First-principles data

According to r2SCAN, HgBi<sub>2</sub>S<sub>4</sub> (No. 12) has a cell volume per atom of 29.7 Å^3/atom. At the r2SCAN level, NaBH<sub>3</sub> (No. 166) shows a net magnetic moment μ of 0.00 Bohr magnetons per atom. According to r2SCAN, Eu<sub>2</sub>SeF<sub>2</sub> (No. 139) (remark: the magnetic order is undecided) has a net magnetic moment μ of 2.80 Bohr magnetons per atom. At the DFT code (PBEsol) level, Si: the Si(001) surface with 1 Al, 2 O and 1 H added, structure 1793cb shows a net change in energy since the start of 0.96 eV. According to r2SCAN, tetragonal Ruddlesden-Popper Sr3Hf2O7 (I4/mmm) has an incompressibility of 146 GPa. At the r2SCAN level, La<sub>6</sub>ThO<sub>12</sub> (No. 12) shows a net magnetic moment μ of 0.00 Bohr magnetons per atom. According to r2SCAN, Be<sub>4</sub>Zr<sub>3</sub> (No. 71) (remark: the magnetic order is undecided) has a net magnetic moment μ of 0.18 Bohr magnetons per atom. At the VASP (mBJ) level, 1 µm of GaP, doped to 1e15 cm⁻³ shows a V<sub>BR</sub> of 54.2 V and an E<sub>th</sub> for electron-initiated impact ionization of 3.45 eV. At the r2SCAN level, BaNd2CuO5 (P4/mbm) (remark: 4f moments left out; the magnetic order is undecided) shows a net magnetic moment μ of 0.11 Bohr magnetons per atom. At the DFT code (r2SCAN) level, carbon-doped GaP grown at 1000 °C and anion share 0 with a dopant concentration of 10^17 cm⁻³ shows a log10 of the p-type carrier density in 1/cm³ of 16.98, an acceptor energy level of 0.0392 eV, a log10 of the solid solubility limit in atoms/cm³ of 16.95 and a solute supersaturation Δμ of 0.0146 eV. At the r2SCAN+U level, CrLiSi<sub>2</sub>O<sub>6</sub> pyroxene (No. 15) (remark: the magnetic order is undecided) shows a largest local moment of 2.40 μ_B, a saturation magnetic polarisation J<sub>s</sub> of 0.00 T and an energy gain of the FM state over the most stable alternative spin configuration of 0.0 meV per magnetic atom. Experimentally, CrLiSi2O6 (P21/c) has an ordered moment of 2.06 μB (for Cr, by neutron diffraction). According to our DFT code (PBEsol), Ge: germanium with 2 C and 1 P added, and 4 Ge removed, in charge state +1, structure bd302f has a net change in energy since the start of -0.31 eV. At the r2SCAN level, CaAgSF (Ibam) shows a cell volume per atom of 17.3 Å^3/atom. At the r2SCAN level, ThY<sub>3</sub>P<sub>4</sub> (No. 221) shows a ΔH<sub>f</sub> of -1.85 eV per atom. At the r2SCAN+rVV10 level, BaLi<sub>2</sub>GeS<sub>4</sub> (No. 121) shows a density of 3.28 g/cm3, a formation energy ΔE<sub>cp</sub> relative to the most competing phases of -24 meV/atom and a cohesive energy (E<sub>coh</sub>) of 4.19 eV per atom. Experimentally, it has a density of 3.303 g/cm³ (tetragonal, X-ray density). At the r2SCAN level, NdNiGe (Pnma) shows a ΔH<sub>f</sub> of -0.72 eV per atom.